formula & space group & case & theory & remark & ω_max(Γ) [cm-1] & measured \\
\hline
ordered BeZn0.5Hg0.5Se2 & I-4 & - & PBEsol & without LO-TO splitting & 518 & - \\
Cu4W & I4/mmm & - & PBEsol & without LO-TO splitting & 250 & - \\
ordered CsBa0.25Sr0.75Bi & I-42m & biaxial ε∥ = +1.6%, (001) plane & HSE06 & without LO-TO splitting & 130 & - \\
YEu4Ba & P4/mmm & - & SevenNet-l3i5 (machine-learned potential) & without LO-TO splitting & 100 & - \\
PtNbTa & Fmmm & - & PBEsol & without LO-TO splitting & 275 & - \\
Mg2CdZnTe4 & P-4m2 & +3% biaxial strain in the (110) plane & PBEsol & without LO-TO splitting & 285 & - \\
tetragonal SrHfO3 & I4/mcm & +1% biaxial strain in the (001) plane & r²SCAN & without LO-TO splitting & 824 & - \\
W2SrO6 & C2/m & biaxial ε∥ = -1%, (001) plane & r²SCAN & without LO-TO splitting & 783 & - \\
CuBiS2 & Pnma & -1.6% uniaxial strain along [001] & PBEsol & without LO-TO splitting & 325 & - \\
Ba2Y2O5 & C2/m & - & PBEsol & without LO-TO splitting & 504 & - \\
Ir2Zn3 & R-3m & - & PET-MAD-S 1.6 (machine-learned potential) & without LO-TO splitting & 216 & - \\
Ra2YMoO6 & Fm-3m & - & HSE06 & without LO-TO splitting & 765 & - \\
orthorhombic copper germanate & - & biaxial ε∥ = -1%, (001) plane & MACE-MPA-0+D3(BJ) (machine-learned potential) & not the ground state; without LO-TO splitting & 708 & unstrained CuGeO3 (orthorhombic, non-dimerized, Pmma): highest zone-centre phonon = 890.9 cm⁻¹ (single crystal, inelastic neutron scattering) \\
ZrAg3NaSe4 & P-43m & - & PBEsol & without LO-TO splitting & 275 & - \\
discandium carbide (Sc2C) & Fd-3m & - & r²SCAN & without LO-TO splitting & 616 & - \\
BAl2As2Sb & Pm & - & r²SCAN & without LO-TO splitting & 583 & - \\
AlNi2Zr2Sb & I-42d & - & PBEsol & without LO-TO splitting & 325 & - \\
K4H3F & I4/mmm & - & r²SCAN & without LO-TO splitting & 655 & - \\
LN-type zinc metatitanate & - & uniaxial strain ∥ [1-100]: -1.6% & PBEsol & without LO-TO splitting & 772 & - \\
MoWNbC3 & Cm & - & PET-OMAD-S (machine-learned potential) & without LO-TO splitting & 653 & - \\
cubic MoBaO3 & - & uniaxial strain ∥ [111]: -3% & PBEsol & without LO-TO splitting & 583 & - \\
GaAgPd2 & I4/mmm & - & PET-OMat-S (machine-learned potential) & without LO-TO splitting & 197 & - \\
ZnAgCu2 & Pm & - & PET-OMAD-S (machine-learned potential) & without LO-TO splitting & 225 & - \\
InFe2Nb & Fm-3m & +2% (110) biaxial strain, out-of-plane dimension fixed & PBEsol & without LO-TO splitting & 242 & - \\
Pd5FeCo2 & I4/mmm & - & PBEsol & without LO-TO splitting & 246 & - \\
Al3InSc2N6 & P-3m1 & - & r²SCAN & without LO-TO splitting & 759 & - \\
AuPdTi4 & Cmmm & - & HISS & without LO-TO splitting & 344 & - \\
Sn5Mg & P-62m & - & HSE06 & without LO-TO splitting & 147 & - \\
AcCsO2 & P63/mmc & - & LDA & without LO-TO splitting & 400 & - \\
LiInGeF6 & P312 & - & r²SCAN & without LO-TO splitting & 601 & - \\
TiGeO4 & I-4m2 & biaxial ε∥ = +2%, (001) plane & r²SCAN & without LO-TO splitting & 713 & - \\
Ag2GeCdCl6 & R3 & - & PBEsol & without LO-TO splitting & 249 & - \\